Computed values

According to DFT (PBEsol), simple cubic tin (under an applied pressure of 1 GPa) (remark: doubtful) has a density of states within about 0.2 eV of the Fermi level of 0.588 states/eV per atom and a mean Fermi velocity of 13.23 10⁵ m/s.
According to DFT (PBEsol), zirconium nitride (ZrN) in P63/mmc, No. 194 (remark: doubtful) has a mean Fermi velocity of 4.746 10⁵ m/s.
According to DFT (PBE), MgAgZnGe in F-43m (on the lattice of MgAgZnSn) has a theoretical band gap of 0.00 eV.
According to RPBE, C1 Ga1 Mg3 in Pm-3m, No. 221 has a Poisson's ratio (Hill average) of 0.233, a longitudinal speed of sound in a polycrystal of 6.195 km/s, a transverse speed of sound in a polycrystal of 3.654 km/s and an elastic Debye temperature of 462.4 K.
According to SevenNet-0 (machine-learned potential), scandium tantalate (ScTaO4) in Cmc21, No. 36 has a lowest optical phonon at the zone centre (negative if imaginary) of 69.37 cm⁻¹.
According to AM05, copper antimony diselenide (CuSbSe2) in P3m1, No. 156 has a formation energy of 0.09 eV per atom. Measurements on CuSbSe2 (Pnma) find a formation enthalpy of -98.5 kJ/mol, or -0.255 eV/atom (298 K, EMF).
At the PET-OMAD-S (machine-learned potential) level, L12 NbIr3 (under an applied pressure of 7.5 GPa) shows a bulk modulus of 336 GPa.
At the DFT (PBE) level, hafnium germanate (HfGeO4) in P-421m, No. 113 shows a hole mass (harmonic mean over directions) of 2.013 m_e.
At the PET-MAD-S 1.6 (machine-learned potential) level, Ba1 C1 Cl1 Hf1 in R3m, No. 160 shows a volume of 20.6 Å³ per atom.
According to DFT (PBE), barium iron tantalate (Ba2FeTaO6) in P4/mmm, No. 123 (spin-unpolarized) has a lattice constant a of 4.050 Å, a lattice constant c of 8.062 Å, a density of 7.627 g/cm³ and a mean distance to the nearest neighbour of 2.151 Å.
According to PET-OMAD-S (machine-learned potential), B19 TiPt has a formation energy of -0.95 eV per atom.
At the DFT (PBEsol) level, Si1 Sn1 in P63mc, No. 186 shows a shear modulus (Hill average) of 38.38 GPa, a Young's modulus (Hill average) of 95.38 GPa, an elastic constant C11 of 119.0 GPa, an elastic constant C12 of 38.08 GPa, an elastic constant C13 of 26.36 GPa and an elastic constant C33 of 136.7 GPa.
At the MACE-MPA-0 (machine-learned potential) level, Bi2Pb2O7 in Fd-3m shows a longitudinal speed of sound in a polycrystal of 4.299 km/s, a transverse speed of sound in a polycrystal of 2.284 km/s and an elastic Debye temperature of 299.6 K.
At the PET-OMat-S (machine-learned potential) level, Ag4 In6 Rb1 in P-6m2, No. 187 (under an applied pressure of 8 GPa) shows a volume of 22.1 Å³ per atom.
At the DFT (r2SCAN) level, gallium nitride (GaN) (+2% biaxial strain parallel to (0001)) shows a theoretical smallest direct gap of 2.099 eV. Experimentally, unstrained GaN (P63mc) has a band gap of 3.5 eV (bulk).
According to hybrid DFT (HSE06), BaSnP2O8 in C2/m (-1.5% uniaxial strain along [010]) has a theoretical smallest direct gap of 5.680 eV. When unstrained BaSnP2O8 (C2/m) is measured, the optical gap is 3.65 eV (UV absorption edge, UV-Vis absorption).
At the DFT (PBE) level, O4 Ru1 W1 in Cmmm, No. 65 shows a longest distance from O to its first shell of neighbours of 2.040 Å.
According to DFT (PBEsol), Al1 Cu2 In1 O4 in P-3m1, No. 164 has a theoretical band gap of 0.68 eV.
According to rSCAN, Hg2 Mg1 Se1 Te2 in P3m1, No. 156 (sheared by +1.5% between the [0001] and [11-20] axes) has a theoretical band gap of 0.00 eV.
At the DFT (PBE) level, As2 Cu1 Tm1 in P4/nmm, No. 129 (remark: not the ground state) shows a density of states within about 0.2 eV of the Fermi level of 1.874 states/eV per atom, a spin polarisation near the Fermi level of -78.90 % and a largest spin moment on one atom of 1.446 μB.
At the DFT (PBE) level, L12 Pt3Pb in Pm-3m, No. 221 shows an elastic constant C44 of 54.37 GPa, a Drude plasma energy (mean over directions) of 2.056 eV, a resistivity times mean free path, ρλ (mean over directions) of 36.43 10⁻¹⁶ Ω m², a Poisson's ratio (Hill average) of 0.381, a longitudinal speed of sound in a polycrystal of 3.523 km/s and a transverse speed of sound in a polycrystal of 1.544 km/s.
At the DFT (r2SCAN) level, Hf6ZrN7 in C2/m shows a volume of 11.6 Å³ per atom.
According to r2SCAN+rVV10, beta-H2NiO2 (+0.75% biaxial strain parallel to (0001)) has a net magnetic moment of 0.40 μB per atom.
At the WC level, Fe1 O3 Sc1 in R3c, No. 161 shows a net magnetic moment of 0.50 μB per atom.
According to PET-OMat-S (machine-learned potential), Al1 C3 Nb4 in P63/mmc, No. 194 (uniaxial [1-100] strain of -0.75%) has an energy relative to the unstrained cell of 0.749 meV/atom and a uniaxial stress, positive in tension of -2.433 GPa.
At the DFT (PBE) level, Mg1 O8 Zn7 in Pm, No. 6 (uniaxial [010] strain of -1.6%) shows a longest distance from Mg to its first shell of neighbours of 1.993 Å and a mean transverse strain of 0.548 %.
At the DFT (r2SCAN) level, Ca1 Cu1 P1 in P63/mmc, No. 194 ((0001) biaxial strain, ε_∥ = +1.5%, ε_⊥ = 0) shows a mean distance to the nearest neighbour of 2.592 Å, a shortest distance from Cu to its first shell of neighbours of 2.352 Å and a longest distance from Cu to its first shell of neighbours of 2.352 Å.
At the DFT-LDA level, Al3 Co1 Cu1 in P3m1, No. 156 (remark: doubtful: it includes the strain energy of another functional's geometry) shows a formation energy of -0.43 eV per atom.
At the B3LYP level, silver antimonate (AgSbO3) in R-3, No. 148 (at the lattice parameters of NaSbO3) shows a theoretical band gap of 1.96 eV. As measured, unstrained AgSbO3 (ilmenite, R-3) has a band gap of 2.5 eV (ceramic, 300 K, spectroscopic ellipsometry).
According to DFT (PBE), a two-dimensional structure of As1 P1 Si2 (+1% in-plane biaxial strain) (remark: doubtful) has an ionization potential of 5.74 eV.
At the revPBE level, ScRuZn2 in Fm-3m shows a density of states within about 0.2 eV of the Fermi level of 1.094 states/eV per atom and a mean Fermi velocity of 3.294 10⁵ m/s.
At the TPSS level, Cu1 Pd1 Sn8 in C222, No. 21 (at the lattice parameters of PdAuSn8) shows a density of states within about 0.2 eV of the Fermi level of 0.425 states/eV per atom.